{"compound": "zinc-blende gallium phosphide", "space_group": "F-43m", "method": "HSE06+D3", "calculated direct band gap [eV]": 3.03, "lab value": "smallest direct gap = 2.78 eV (zincblende, 300 K, at zone centre)"}
{"compound": "Rb2CuVS4", "space_group": "Fddd", "method": "HSEsol", "calculated direct band gap [eV]": 2.62}
{"compound": "Ba3ThSe7", "space_group": "Imm2", "method": "PBE0", "calculated direct band gap [eV]": 2.58}
{"compound": "K2Au2SnS4 (potassium gold tin sulfide)", "space_group": "P-1", "method": "revPBE", "calculated direct band gap [eV]": 2.24}
{"compound": "brownmillerite dicalcium ferrite", "method": "optB86b-vdW", "calculated direct band gap [eV]": 0.27}
{"compound": "corundum-type Mg4Ta2O9", "method": "r2SCANh", "calculated direct band gap [eV]": 5.77}
{"compound": "orthorhombic perovskite lanthanum gallate", "method": "BLYP", "calculated direct band gap [eV]": 3.09, "lab value": "band gap = 4.4 eV"}
{"compound": "sodium ditungstate (Na2W2O7)", "space_group": "Cmce", "method": "hybrid DFT (HSE06)", "calculated direct band gap [eV]": 5.55}
{"compound": "α-iron tetraphosphide", "method": "r2SCAN0", "calculated direct band gap [eV]": 2.85, "lab value": "band gap = 0.32 eV (monoclinic, 300 K, thermal gap, twice the resistivity activation energy, resistivity vs temperature)"}
{"compound": "chalcopyrite silver aluminium selenide", "method": "r2SCAN+D4", "calculated direct band gap [eV]": 1.82, "lab value": "band gap = 2.7 eV (powder, diffuse reflectance)"}
{"compound": "Pb3Bi(PO4)3", "space_group": "Cc", "system": "geometry: r2SCAN", "method": "CAM-B3LYP", "calculated direct band gap [eV]": 8.10}
{"compound": "tetragonal CsAuBr3 perovskite", "space_group": "I4/mmm", "method": "revPBE", "calculated direct band gap [eV]": 1.17, "lab value": "band gap = 1.6 eV (optical measurement)"}